Computed values

ScVRu (Cmcm, orthorhombic) by DFT (r2SCAN) → formation energy -0.38 eV atom⁻¹
CH6LiN5O5 (P21/c, monoclinic) by r2SCAN+rVV10 → volume 9.5 A^3/atom [lab value: volume 10.04 Å³/atom (200 K, diffraction)]
ZrTaFeRu (P4mm, tetragonal) by DFT (r2SCAN) → average QTAIM atomic volume of Zr 13.7 Å³, average QTAIM atomic volume of Ta 14.4 Å³, average QTAIM atomic volume of Fe 15.8 Å³, average QTAIM atomic volume of Ru 19.9 Å³
Ba2CoRuO6 (C2/m, monoclinic) by DFT (r2SCAN) → Néel temperature 322 K, magnetic transition temperature (MFA) 482 K, Θ_CW 38 K, spin-wave bandwidth 132 meV, maximum magnon propagation speed 23 km/s, minimum spin-wave velocity 18 km/s
La2CP (P1, triclinic) by DFT (r2SCAN) → formation energy -1.05 eV atom⁻¹
In2SnSe4 (P-42m, tetragonal) by r2SCAN+rVV10 shifted to the HSE06 gap → calculated blueshift of the absorption onset from the bandgap 0.69 eV, photon energy at which the direct absorption coefficient reaches 10 μm⁻¹ 1.86 eV, optical absorption coefficient for vertical transitions at a wavelength of 589 nm 35 per μm, ideal solar conversion efficiency of a 0.5 micron thick PV cell without phonon-assisted absorption 13.8 %
BaPt3Ga4 (P4/mmm) by DFT (r2SCAN) → reflectance dip wavelength 600 nm, dip reflectivity R_dip 58 %
Ba3CeFe2O8 (P-3m1) by r2SCAN+U → ⟨q_Bader⟩(Ba) 1.58 e, ⟨q_Bader⟩(Ce) 2.33 e, ⟨q_Bader⟩(Fe) 1.75 e, ⟨q_Bader⟩(O) -1.32 e
Ca(SH)2 (P-3m1) by r2SCAN+rVV10 shifted to the HSE06 gap → static refractive index n(0) 1.86, high-frequency dielectric constant 3.44, n at 589 nm 1.90, static electronic birefringence 0.001, refractive-index anisotropy at 589 nm 0.010, Abbe coefficient 27
Nb3P6TeO24 (R3, rhombohedral) by DFT (r2SCAN) → niobium 4d occupation number per atom 2.4, centroid of the occupied Nb 4d PDOS (E_VBM = 0) -7.13 eV, phosphorus 3p occupation number per atom 1.0, centroid of the occupied P 3p PDOS (E_VBM = 0) -8.50 eV, tellurium 5s occupation number per atom 1.7, centroid of the occupied Te 5s PDOS (E_VBM = 0) -10.76 eV
AgInBi (F-43m) by r2SCAN+rVV10 → Drude plasma frequency 7.33 eV, Fermi velocity v_F (rms) 10.8 ×10⁵ m/s, bulk resistivity × electron mean free path 10.4 ×10⁻¹⁶ Ω m²
Ag2InBi2 (P21/m, monoclinic) by r2SCAN+rVV10 → volume 24.9 A^3/atom